Q: What does HSE06 give for Pd7Mo (space group I4/mmm) (-2.25% biaxial strain in the (100) plane)?
A: The average DOS within approximately ±0.2 eV of the Fermi level is 0.643 states/eV per atom, the elastic strain energy is 11.60 meV atom⁻¹ and the mean in-plane stress σ_∥ (positive = tensile) is -5.832 GPa.

Task: estimate the optB88-vdW result for Bi2In3Cu2 (space group C2/m) (on the lattice of Cu2In3Sn2).
Answer: average DOS within approximately ±0.2 eV of the Fermi level 0.350 states/eV per atom

Q: What does PBEsol give for V2HfN2 (space group Immm) (on the lattice of HfTi2N2)?
A: The average DOS within approximately ±0.2 eV of the Fermi level is 0.763 states/eV per atom, the arithmetic mean of the Voigt and Reuss shear moduli is 95.00 GPa, the VRH-averaged elastic modulus E is 239.4 GPa, the VRH Poisson's ratio is 0.260, the polycrystalline longitudinal elastic wave velocity v_l is 5.878 km s⁻¹ and the isotropic aggregate V_S is 3.348 km s⁻¹.

Task: estimate the r2SCAN result for In3Cd2ZnTi (space group C2/m).
Answer: average DOS within approximately ±0.2 eV of the Fermi level 0.342 states/eV per atom

Task: estimate the rev-vdW-DF2 result for BaZnSb2 (space group P4/nmm) (+1.6% biaxial strain in the (001) plane) (remark: doubtful).
Answer: average DOS within approximately ±0.2 eV of the Fermi level 0.174 states/eV per atom

Q: What does r2SCAN give for NiCoAs (space group F-43m)?
A: The average DOS within approximately ±0.2 eV of the Fermi level is 0.746 states/eV per atom, the Fermi-surface average of v_F is 3.143 10⁵ m/s, the arithmetic mean of the Voigt and Reuss shear moduli is 50.28 GPa, the VRH-averaged elastic modulus E is 138.2 GPa, the stiffness matrix element C44 is 78.53 GPa and the VRH Poisson's ratio is 0.374.

Task: estimate the r2SCAN result for B20 manganese monosilicide (+1% biaxial strain in the (110) plane, other dimensions held).
Answer: average DOS within approximately ±0.2 eV of the Fermi level 0.330 states/eV per atom, spin polarization near the Fermi level -21.22 % and largest local magnetic moment (spin contribution) 2.233 μB
When unstrained MnSi (cubic B20, P213) is measured, the ordered moment is 0.4 μB (for Mn, 0 K).

Q: What does HSE06 give for CoFe3Si4 (space group R3) (+3.6% biaxial strain in the (0001) plane, other dimensions held)?
A: The average DOS within approximately ±0.2 eV of the Fermi level is 0.213 states/eV per atom, the spin polarization near the Fermi level is 22.86 % and the largest local magnetic moment (spin contribution) is 1.966 μB.

Q: What does OFR2 give for AgCO3 (space group R-3c) (+3% biaxial strain in the (0001) plane, other dimensions held)?
A: The average DOS within approximately ±0.2 eV of the Fermi level is 0.502 states/eV per atom, the elastic strain energy is 12.62 meV atom⁻¹ and the mean in-plane stress σ_∥ (positive = tensile) is 5.914 GPa.

Task: estimate the HSE12s result for Sn3GaAu2Ca2 (space group Cm) (at 0.5 GPa).
Answer: average DOS within approximately ±0.2 eV of the Fermi level 0.295 states/eV per atom

Task: estimate the WC result for Pt6Se (space group R-3m).
Answer: average DOS within approximately ±0.2 eV of the Fermi level 0.658 states/eV per atom

Q: What does r2SCAN+SOC give for Al4GaY2Si (space group Amm2) (+1.5% biaxial strain in the (001) plane, other dimensions held)?
A: The average DOS within approximately ±0.2 eV of the Fermi level is 0.231 states/eV per atom.

Task: estimate the r2SCAN result for YZnIn (space group P-62m).
Answer: average DOS within approximately ±0.2 eV of the Fermi level 0.143 states/eV per atom and energy per atom referenced to the C2/m structure 30.26 meV atom⁻¹

Task: estimate the r2SCAN result for CoTi7 (space group Pm-3).
Answer: average DOS within approximately ±0.2 eV of the Fermi level 1.823 states/eV per atom

Task: estimate the r2SCAN+rVV10 result for Hf3MgN4 (space group I4/mmm).
Answer: average DOS within approximately ±0.2 eV of the Fermi level 0.192 states/eV per atom

Q: What does HISS give for ordered Hf0.5Ti0.5WSi (space group Amm2)?
A: The average DOS within approximately ±0.2 eV of the Fermi level is 0.309 states/eV per atom.

Q: What does LDA give for MoTiNb2 (space group P4/mmm)?
A: The average DOS within approximately ±0.2 eV of the Fermi level is 1.322 states/eV per atom and the Fermi-surface average of v_F is 4.091 10⁵ m/s.

Q: What does r2SCAN give for Co4Rh3Ni (space group P4mm) (-0.75% uniaxial strain along [110])?
A: The average DOS within approximately ±0.2 eV of the Fermi level is 1.067 states/eV per atom, the spin polarization near the Fermi level is -32.98 % and the largest local magnetic moment (spin contribution) is 1.998 μB.

Task: estimate the r2SCAN result for Au2Cu3Pd3 (space group Cmmm) (+2% biaxial strain in the (001) plane).
Answer: average DOS within approximately ±0.2 eV of the Fermi level 0.403 states/eV per atom, elastic strain energy 4.354 meV atom⁻¹ and mean in-plane stress σ_∥ (positive = tensile) 2.133 GPa

Q: What does r2SCAN give for BiInS2 (space group C2/c)?
A: The average DOS within approximately ±0.2 eV of the Fermi level is 0.149 states/eV per atom.

Task: estimate the HSE06 result for AgZrNO (space group P4/mmm) (at 10 GPa).
Answer: average DOS within approximately ±0.2 eV of the Fermi level 0.171 states/eV per atom and Fermi-surface average of v_F 7.993 10⁵ m/s

Task: estimate the HSE06+D3(BJ) result for 1T-titanium ditelluride.
Answer: average DOS within approximately ±0.2 eV of the Fermi level 0.272 states/eV per atom and Fermi-surface average of v_F 4.681 10⁵ m/s

Q: What does r2SCAN give for rock-salt zirconium carbide (space group Fm-3m)?
A: The average DOS within approximately ±0.2 eV of the Fermi level is 0.133 states/eV per atom.

Q: What does OFR2 give for In2B2As3Sb (space group Fmm2)?
A: The average DOS within approximately ±0.2 eV of the Fermi level is 0.057 states/eV per atom.

Q: What does HSE06 give for TiNiPtAl (space group F-43m)?
A: The average DOS within approximately ±0.2 eV of the Fermi level is 0.562 states/eV per atom and the Fermi-surface average of v_F is 4.084 10⁵ m/s.

Task: estimate the LDA result for K2N2Cl (space group C2/m) (+2.25% uniaxial strain along [100]).
Answer: average DOS within approximately ±0.2 eV of the Fermi level 0.488 states/eV per atom, elastic strain energy 0.667 meV atom⁻¹ and uniaxial normal stress (compression negative) 0.414 GPa

Q: What does PBEsol give for MoAl3C4 (space group R-3m)?
A: The average DOS within approximately ±0.2 eV of the Fermi level is 0.401 states/eV per atom, the arithmetic mean of the Voigt and Reuss shear moduli is 113.1 GPa, the VRH-averaged elastic modulus E is 291.4 GPa, the stiffness matrix element C11 is 382.7 GPa, the stiffness matrix element C12 is 171.3 GPa and the stiffness matrix element C13 is 133.3 GPa.

Task: estimate the MS2 result for Bi2O2Te (space group I4/mmm) (+1% uniaxial strain along [110], other dimensions held).
Answer: average DOS within approximately ±0.2 eV of the Fermi level 0.058 states/eV per atom

Q: What does HSE06 give for Au6CeSi2 (space group P4/mmm) (remark: doubtful: the run may have ended in a false, metastable or unconverged electronic or spin state)?
A: The average DOS within approximately ±0.2 eV of the Fermi level is 0.571 states/eV per atom and the spin polarization near the Fermi level is 48.16 %.

Q: What does PBEsol give for ZnRhCa2O6 (space group C2/m) (at 10 GPa) (remark: doubtful: two programs disagree under PBEsol)?
A: The average DOS within approximately ±0.2 eV of the Fermi level is 0.482 states/eV per atom and the largest local magnetic moment (spin contribution) is 1.110 μB.

Task: estimate the SCAN+rVV10 result for Fe5CoPd4 (space group Cmmm).
Answer: average DOS within approximately ±0.2 eV of the Fermi level 0.647 states/eV per atom, spin polarization near the Fermi level -63.43 % and largest local magnetic moment (spin contribution) 3.174 μB

Q: What does PBEsol+D3(BJ) give for AgMg2O6Br (space group R3) (on the lattice of Mg2AgO6I)?
A: The average DOS within approximately ±0.2 eV of the Fermi level is 0.892 states/eV per atom.